Calculated properties

According to PBEsol+DMFT, CuNb2S5O (space group P1, triclinic) (uniaxially strained by +1.5% along [010]) has a maximum PM-phase persistent d-shell moment of 0.053 μ_B, a max. instantaneous d moment of 1.620 μ_B and a quasiparticle mass enhancement of 1.025.

At the PET-MAD-S 1.6+D3(BJ) (machine-learned potential) level, HgZn3S3Te (space group R3m, rhombohedral) (uniaxially strained by +0.8% along [1-100]) shows a strain energy of 0.220 meV atom⁻¹ and an applied uniaxial stress (σ > 0 for tension) of 0.450 GPa.

At the GW (G₀W₀@PBE) level, cesium yttrium mercury bromide (CsYHgBr6) (space group P312, trigonal) (under 1 GPa) shows a theoretical minimum direct energy gap of 3.693 eV.

According to GGA-PBEsol, scandium zirconium nitride (Sc2ZrN2) (space group Immm, orthorhombic) has an electronic density of states near the Fermi level (within about 0.2 eV) of 0.510 states/eV per atom, a G_H of 109.2 GPa, a Hill Young's modulus E_H of 267.9 GPa, a directionally averaged bare plasma frequency of 4.181 eV, an orientation-averaged ρλ product of 12.83 10⁻¹⁶ Ω m² and a ν (Hill average) of 0.227.

According to PET-OMat-S (machine-learned potential), Mg2HgBN3 (space group P63/mmc, hexagonal) has a lowest Γ-point phonon frequency excluding acoustic modes (imaginary reported as negative) of 30.97 1/cm.

At the PBEsol+DMFT level, Zr2Ni2Sn intermetallic (space group Cmmm, orthorhombic) shows a maximum PM-phase persistent d-shell moment of 0.032 μ_B, a max. instantaneous d moment of 1.038 μ_B and a quasiparticle mass enhancement of 1.093.

According to GGA-PBEsol, Si2SeS3 (space group C2) has a compression modulus of 26 GPa.

At the AM05 level, 2H-YCuO2 shows a V/N of 15.3 Å³/atom.

According to LAK, Cs5AuO2Se (space group P4/mmm, tetragonal) has a theoretical E_g of 1.05 eV.

According to r2SCAN+SOC, V3Mo2 intermetallic (space group R-3m, rhombohedral) (uniaxially strained by -1.5% along [0001]) has an electronic density of states near the Fermi level (within about 0.2 eV) of 0.911 states/eV per atom, a strain energy of 1.627 meV atom⁻¹ and an applied uniaxial stress (σ > 0 for tension) of -1.857 GPa.

According to GGA-PBEsol, rubidium nitride (RbN3) (space group R-3m, rhombohedral) has a G_H of 4.00 GPa, a Hill Young's modulus E_H of 11.06 GPa, an elastic stiffness coefficient c11 of 19.15 GPa, an elastic stiffness coefficient c12 of 9.55 GPa and an elastic stiffness coefficient c13 of 14.25 GPa.

At the HSE06 level, Si4Ge3Sn (space group P3m1, trigonal) shows a lowest Γ-point phonon frequency excluding acoustic modes (imaginary reported as negative) of 54.27 1/cm.

At the HSE06+D3 level, SO2 (space group Aea2, orthorhombic) (under 3 GPa) shows a theoretical minimum direct energy gap of 4.917 eV.

According to HSE06, MoSn2 (space group I4/mcm) has a theoretical E_g of 0.00 eV.

At the HSE06 level, barium nickel rhodium germanide (BaNiRhGe2) (space group I-4m2, tetragonal) shows a theoretical E_g of 0.00 eV.

According to TPSSh, CaMgAsH (space group P4/nmm, tetragonal) has a V/N of 18.4 Å³/atom.

At the HSE06 level, RhPdAg4 (space group Pmmm) shows an E_form of 0.05 eV/atom.

According to r²SCAN, In3BAs3Sb (space group Pm, monoclinic) has an average B-site bond length (4 nearest neighbors) of 2.316 Å.

According to HSE06, ZrSnSe3Te (space group P3m1, trigonal) has an electronic density of states near the Fermi level (within about 0.2 eV) of 0.110 states/eV per atom.

According to r²SCAN, Be2PN3 (space group Cmc21, orthorhombic) (uniaxially strained by +1.5% along [001]) has a static relative permittivity of 8.8.

According to r2SCAN+SOC, LaAgIn2 intermetallic (space group R3m, rhombohedral) (keeping the SrAgIn2 lattice) has a theoretical E_g of 0.00 eV.

At the HSE06 level, KLaS2 (space group P63/mmc) shows a theoretical E_g of 3.49 eV. Experimentally, KLaS2 (R-3m) has a band gap of 3.82 eV (doped, band edge in photoluminescence excitation).

At the SG4 level, Sc4Sb2AsTe (space group Cmmm, orthorhombic) shows an electronic density of states near the Fermi level (within about 0.2 eV) of 0.341 states/eV per atom.

According to PET-MAD-S 1.6 (machine-learned potential), SrPd2P4 (space group I4/mmm) has a V/N of 19.4 Å³/atom.